DFT (PBEsol) run on V2CdMnO7 (C2) (remark: not the ground state) finished: maximum atom-resolved spin moment = 3.966 μB
DFT (PBE) run on ordered MnTe0.5Se0.5 (R-3m) finished: maximum atom-resolved spin moment = 4.125 μB
r2SCAN+D3(BJ) run on InTe, Cd on the In site in a sheet, 1 in 18 finished: maximum atom-resolved spin moment = 0.083 μB
HSE06 hybrid DFT run on CsCrCl3 (C2/m) (remark: not the ground state) finished: maximum atom-resolved spin moment = 3.427 μB; vs measured: CsCrCl3 (phase not stated): ordered moment 3.2 μB (for Cr, neutron diffraction)
HSE06 hybrid DFT run on AlV2O4 (Imma) finished: maximum atom-resolved spin moment = 2.459 μB
RPBE run on Cr2VO6 (001) (P42/mnm), 4.3 Å film finished: maximum atom-resolved spin moment = 2.080 μB
r2SCAN meta-GGA run on Bi2MnFeO6 (R3) finished: maximum atom-resolved spin moment = 3.726 μB
rVV10 run on molysite (FeCl3) (R-3), sheet, 2 layers (remark: not the ground state) finished: maximum atom-resolved spin moment = 3.815 μB
r2SCAN meta-GGA run on AlAs (Pa-3), neutral missing As atom, 32-atom cell finished: maximum atom-resolved spin moment = 0.061 μB
r2SCAN meta-GGA run on AlScYN3 (P1), neutral missing Y atom (site 2 of 2), 24-atom cell (remark: doubtful) finished: maximum atom-resolved spin moment = 0.465 μB
r2SCANh run on CoC2N2S2 (C2/m), two-dimensional crystal, 3 layers finished: maximum atom-resolved spin moment = 2.357 μB
DFT-LDA run on NiCsCl3 (P63/mmc) finished: maximum atom-resolved spin moment = 1.385 μB; vs measured: ordered moment 1.1 μB (for Ni, neutron diffraction)
HSE06 hybrid DFT run on α-VSr2O4 (001), 12.6 Å film finished: maximum atom-resolved spin moment = 0.805 μB
PW91+U run on ZnMnSe2 (R3m) (remark: not the ground state) finished: maximum atom-resolved spin moment = 4.534 μB
DFT (PBE) run on MoMnO4 (P2/c) (remark: not the ground state; doubtful: the moment doesn't fit the electron count, so bands are partly filled on this k-mesh) finished: maximum atom-resolved spin moment = 2.786 μB
revTPSS run on Bi2FeAlO6 (R3) finished: maximum atom-resolved spin moment = 3.988 μB
DFT (PBE) run on MnCdS2 (100) (Pmn21), 6.1 Å film finished: maximum atom-resolved spin moment = 4.064 μB
r2SCAN+D3(BJ) run on TiSiO4 (P-6m2), Al on the Si site, 1 in 6 finished: maximum atom-resolved spin moment = 0.136 μB
DFT (PBEsol) run on FeBi2LaO6 (R3) finished: maximum atom-resolved spin moment = 3.923 μB
r2SCAN meta-GGA run on NiFeI4 (P21/m) (remark: doubtful: the run may have ended in a false, metastable or unconverged electronic or spin state) finished: maximum atom-resolved spin moment = 3.528 μB
PBE+rVV10L+U run on CrTaO4 (I41md) finished: maximum atom-resolved spin moment = 2.876 μB
DFT-LDA run on Ni2CdBr6 (C2/m), two-dimensional crystal, 1 layer finished: maximum atom-resolved spin moment = 1.333 μB
DFT (PBEsol) run on Al4GaInN6 (Cm), neutral H interstitial, 36-atom cell finished: maximum atom-resolved spin moment = 0.163 μB
DFT (PBEsol) run on CuPt-ordered GaP0.5As0.5, neutral missing P atom, 28-atom cell finished: maximum atom-resolved spin moment = 0.071 μB
DFT (PBEsol) run on α-Si3N4, C on the N site (site 4 of 4), 1 in 16 finished: maximum atom-resolved spin moment = 0.228 μB
SCAN run on CrCsS2 (R-3m) finished: maximum atom-resolved spin moment = 3.047 μB
DFT (PBEsol) run on BaLiP (P31m), C on the P site (next to 3 Ba and 6 Li), 1 in 9 (remark: doubtful) finished: maximum atom-resolved spin moment = 0.482 μB
DFT (PBE) run on Sn2RbKO3 (R-3m), neutral missing Sn atom, 28-atom cell finished: maximum atom-resolved spin moment = 0.000 μB
DFT (PBEsol) run on Gd2O2Se (10-11) (P-3m1), 6.0 Å film finished: maximum atom-resolved spin moment = 6.756 μB
DFT (PBE) run on ZnAgCeAs2 (11-20) (P3m1), 6.5 Å film finished: maximum atom-resolved spin moment = 1.009 μB
DFT (PBE) run on NbAlO4 (Cmmm), Mo on the Nb site, under +2% of biaxial strain in the (001) plane ({001} on the underlying tetragonal axes), 1 in 4 (remark: doubtful) finished: maximum atom-resolved spin moment = 0.621 μB
DFT (PBE) run on Zn4MnSe5 (11-20) (R3m), 4.1 Å film finished: maximum atom-resolved spin moment = 4.165 μB